Calculated properties

According to SevenNet-l3i5 (machine-learned potential), eta-Hf3N2 (space group R-3m) (+2% biaxial strain in the (0001) plane) has an energy difference ΔE with respect to the unstrained lattice of 12.18 meV per atom and an average in-plane stress (tensile positive) of 6.770 GPa.
At the rev-vdW-DF2 level, monoclinic CdSn2GeO4 (space group Cm) shows a ΔH_f of -1.20 eV per atom.
At the PBE level, tetragonal ScNbO4 (space group P-4m2) (under 15 GPa) shows a mean atomic volume of 10.0 A^3/atom.
According to LDA, tetragonal PbAl2SnO6 (space group P4/mmm) has a DOS near E_F (about ±0.2 eV) of 0.243 states/eV per atom.
At the PBE level, tetragonal SnSi2 (space group I-4m2) shows a G_VRH of 42.96 GPa, an E_Hill of 105.5 GPa, a c11 of 128.2 GPa, a c12 of 22.17 GPa and a c13 of 43.21 GPa.
According to PBEsol, cubic AlF3 (under biaxial strain of -1% in the (001) plane) has a mean atomic volume of 11.7 A^3/atom. As measured, unstrained AlF3 (R-3c) has a volume of 10.92 Å³/atom (diffraction).
According to r²SCAN, monoclinic ordered Hf0.25Ti0.75O2 (space group P2) (under biaxial strain of +1% in the (001) plane) has a longest O–X distance (X = first-shell neighbor) of 2.169 Å and a strain along the (001) plane normal of -0.841 %.
According to PBEsol+D3(BJ), monoclinic La4O3S3 (space group P2/m) (under 3 GPa) has a CBM effective mass of 0.80 m₀.
According to PBE, Na4Tl2CSe (space group R-3m) has a ΔH_f of 0.19 eV per atom.
According to PBEsol, a freestanding sheet of SnS2 has an EA of 5.20 eV.
According to PET-OMat-S (machine-learned potential), monoclinic InGaNAs (space group Pm) (uniaxial strain ∥ [010]: +0.5%) has a mean atomic volume of 19.4 A^3/atom.
At the r²SCAN level, cubic MgPb2TeO6 shows a ΔH_f of -1.62 eV per atom.
According to PBEsol, rhombohedral Li4NiHg2Sn (space group R3m) (under uniaxial strain of +1.6% in the [0001] direction, other dimensions fixed) has a DOS near E_F (about ±0.2 eV) of 0.341 states/eV per atom, an energy difference ΔE with respect to the unstrained lattice of 1.108 meV per atom and a uniaxial normal stress (compression negative) of 1.527 GPa.
According to PET-OMat-S (machine-learned potential), tetragonal KLaTi2O6 (space group P4/mmm) (under biaxial strain of -0.8% in the (001) plane) has an energy difference ΔE with respect to the unstrained lattice of 1.538 meV per atom and an average in-plane stress (tensile positive) of -2.552 GPa.
According to PBEsol, orthorhombic AgCuO (space group Cmme) (uniaxial strain ∥ [001]: +2%) (remark: without LO-TO splitting) has a highest optical phonon frequency at Γ of 676 cm^-1.
According to PBE, hexagonal NiHI (space group P6_3/mmc) has a mean atomic volume of 18.2 A^3/atom.